With PBE, we obtain for a free-standing 2D crystal of WVSe3Te (remark: doubtful) a work function of 5.4 eV. With PBE+D3(BJ), we obtain for W3MoS2Te6 [Pm, no. 6] (P = 1 GPa) a lattice constant a of 6.236 Å, a lattice constant b of 3.356 Å, a lattice constant c of 12.93 Å, a density of 9.068 g/cm³, a mean distance to the nearest neighbour of 2.582 Å and a shortest distance from S to its first shell of neighbours of 2.387 Å. With PBEsol, we obtain for Rh2NiCu2Al5 [C2/m, no. 12] a formation energy of -0.6 eV per atom. Calculations on IrMoO5 [Amm2, no. 38] ((001) biaxial strain, ε = +1.2%) with MACE-MPA-0 (machine-learned potential) yield an energy relative to the unstrained cell of 4.831 meV/atom and a mean in-plane stress, positive in tension of 4.609 GPa. Calculations on TaSi7C8 [P3m1, no. 156] with r²SCAN yield a density of states within about 0.4 eV of the Fermi level of 0.141 states/eV per atom. Calculations on InGaAl2P4 [Pm] (-1.5% uniaxial strain along [010]) with HSE06@PBE yield a computed band gap of 2.2 eV. With RPBE, we obtain for SrPbSn2O6 [I-42m, no. 121] (uniaxially strained by -1% along [001]) a computed smallest direct gap of 1.630 eV. With PBEsol, we obtain for a free-standing 2D crystal of dibismuth triselenide an electron affinity of 5.1 eV. Calculations on Li4Sc3Mn3O12 [F222] with r²SCAN yield a largest spin moment on one atom of 3.460 μB. With PBEsol, we obtain for C14 TiMn2 ((0001) biaxial strain, ε = +2%) a density of states within about 0.4 eV of the Fermi level of 1.339 states/eV per atom and a mean in-plane stress, positive in tension of 6.893 GPa. With CHGNet 0.3.0 (machine-learned potential), we obtain for delta′-LiAl3 (uniaxially strained by -0.75% along [111]) (remark: without LO-TO splitting) a highest zone-center phonon of 340 cm⁻¹. Calculations on InGaAlP3 [Imm2] with PET-OMAD-S (machine-learned potential) yield a lowest optical phonon at the zone centre (negative if imaginary) of 67.89 cm⁻¹. With PBEsol, we obtain for AgBeSb [P63mc, no. 186] a bulk modulus of 59 GPa. Calculations on HfTi5N6 [P-31m] with PBE yield a density of 6.711 g/cm³, a mean distance to the nearest neighbour of 2.168 Å, a lattice constant a of 5.214 Å, a lattice constant c of 5.275 Å and a mean distance from the Ti site to its 6 nearest neighbours of 2.174 Å. Calculations on 2H-tungsten(IV) selenide (+1.5% shear deformation between [1-100] and [0001]) with B3PW91 yield a computed band gap of 1.8 eV. Experiment gives unstrained WSe2 (layer-type, P63/mmc) a band gap of 1.2 eV. Calculations on fluorite-type CoSi2 [Fm-3m] (at 12 GPa) with PBE yield a density of states within about 0.2 eV of the Fermi level of 0.326 states/eV per atom and a mean Fermi velocity of 7.733 10⁵ m/s. Calculations on CuPt-ordered Ga2PAs ((0001) biaxial strain, ε = +2%) with PBEsol yield an energy relative to the unstrained cell of 8.636 meV/atom and a mean in-plane stress, positive in tension of 3.265 GPa. With rSCAN, we obtain for zinc blende ZnTe (+1.6% biaxial (001) strain at constant perpendicular cell length) a computed smallest direct gap of 1.612 eV. Experimentally, unstrained ZnTe (F-43m) has a band gap of 2.26 eV. Calculations on SrLaCuO4 [I4mm, no. 107] with PET-MAD-S 1.6 (machine-learned potential) yield a volume of 13 Å³ per atom. Calculations on Ru2Ni [C2/m, no. 12] ((001) biaxial strain, ε = -1.5%) with PBEsol yield a longest distance from Ru to its first shell of neighbours of 2.626 Å and a strain normal to the (001) plane of 1.408 %. Calculations on SrHg [Pm-3m, no. 221] with PW91 yield a volume of 32 Å³ per atom. Experiment gives SrHg (Pm-3m) a volume of 30.16 Å³/atom (diffraction). With PET-OMat-S (machine-learned potential), we obtain for Fe4Pt3Pd [Cmmm] (-0.5% biaxial strain in the (010) plane) an energy relative to the unstrained cell of 0.860 meV/atom and a mean in-plane stress, positive in tension of -1.981 GPa. With r²SCAN, we obtain for Na4AgF3Br2 [Immm] (remark: doubtful) a hole mass (harmonic mean over directions) of 0.906 m_e. Calculations on Zn3STe2 [C222, no. 21] with HSE06@PBE yield a computed band gap of 2.0 eV. Calculations on MgZnS2 [P-4m2, no. 115] with MACE-MPA-0+D3(BJ) (machine-learned potential) yield a formation energy of -1.2 eV per atom. Calculations on Cd3SSeTe [P3m1, no. 156] with PBE (remark: doubtful) yield a shear modulus (Hill average) of 13.01 GPa, a Young's modulus (Hill average) of 35.43 GPa, an elastic constant C11 of 63.02 GPa, an elastic constant C12 of 35.80 GPa, an elastic constant C13 of 29.04 GPa and an elastic constant C33 of 70.51 GPa. With PBEsol, we obtain for Al2PAs [R3m, no. 160] (P = 3 GPa) a lowest optical phonon at the zone centre (negative if imaginary) of 79.58 cm⁻¹, a mean electronic relative permittivity of 8.799, a long-wavelength refractive index (mean over directions) of 2.966 and a birefringence (extraordinary less ordinary index) of 0.002. With WC, we obtain for TiVO4 [P-421m, no. 113] (-3% uniaxial deformation along [001], cell otherwise fixed) a density of states within about 0.4 eV of the Fermi level of 0.372 states/eV per atom, a spin polarisation near the Fermi level of 78.25 % and a largest spin moment on one atom of 0.839 μB. With PBEsol, we obtain for Cu2Ti3TeP6O24 [R3, no. 146] a volume of 13 Å³ per atom. Calculations on Ti3NiSi8 [Pm-3m, no. 221] with LDA yield a density of states within about 0.4 eV of the Fermi level of 0.633 states/eV per atom, a shear modulus (Hill average) of 31.18 GPa, a Young's modulus (Hill average) of 85.61 GPa, an elastic constant C11 of 133.0 GPa, an elastic constant C12 of 102.0 GPa and an elastic constant C44 of 49.55 GPa. Calculations on C14 YOs2 [P63/mmc, no. 194] ((0001) biaxial strain, ε = -4.5%) with r²SCAN yield a volume of 17 Å³ per atom. With PBE0@PBE, we obtain for CdZn5O6 [Cm, no. 8] ((100) biaxial strain, ε = +2.4%) a computed smallest direct gap of 2.661 eV.